{"formula": "NiCoW2Nb4", "sg": "R-3m, no. 166", "case": "ε_biax = +1% in the (0001) plane", "xc": "MACE-MPA-0 (machine-learned potential)", "strain energy per atom [meV atom⁻¹]": 2.880, "mean in-plane normal stress in the tension-positive convention [GPa]": 2.885}
{"formula": "CaCrF5", "sg": "Immm", "xc": "SevenNet-0 (machine-learned potential)", "volume per atom [Å^3/atom]": 15.3, "experiment": "CaCrF5 (C2/c): volume 14.11 Å³/atom (diffraction)"}
{"formula": "GaCu6La2", "sg": "P-3m1, no. 164", "xc": "PET-MAD-S 1.6 (machine-learned potential)", "remark": "without LO-TO splitting", "top zone-centre optical mode [cm-1]": 184}
{"formula": "ordered CdSe0.5Te0.5", "sg": "Pmmn, no. 59", "xc": "PBEsol", "volume per atom [Å^3/atom]": 24.8}
{"formula": "AlCuSSe", "sg": "I212121, no. 24", "case": "ε_biax = +3% in the (010) plane", "xc": "HSE06", "computed lowest direct bandgap [eV]": 2.544}
{"formula": "In4Cu2Ag", "sg": "R-3m, no. 166", "xc": "PBEsol", "bulk elastic modulus [GPa]": 75}
{"formula": "SrRuO3", "sg": "Pnma", "xc": "r2SCAN", "magnetization M [μB/atom]": 0.40, "experiment": "net moment 0.324 μB/atom (roughly, extrapolated to 0 K, by SQUID magnetometry, on a single crystal)"}
{"formula": "AlNiRu2", "sg": "P4/mmm, no. 123", "xc": "PBEsol", "remark": "without LO-TO splitting", "top zone-centre optical mode [cm-1]": 365}